| Formula | Symmetry | observed | Functional | Remark | Calculated bandgap energy [eV] |
|---|---|---|---|---|---|
| K2Zn3S4 | Ibam | K2Zn3S4 (P2/c): band gap = 3.7 eV (powder, diffuse reflectance) | HSE | - | 3.8 |
| Ba2LaWO6 | C2/m | - | HSE | - | 1.0 |
| tetragonal BaRh2SnGe | No. 107 | - | HSE | - | 0.0 |
| cubic Ba2HoPaO6 | No. 225 | - | HSE | 4f levels left out | 5.5 |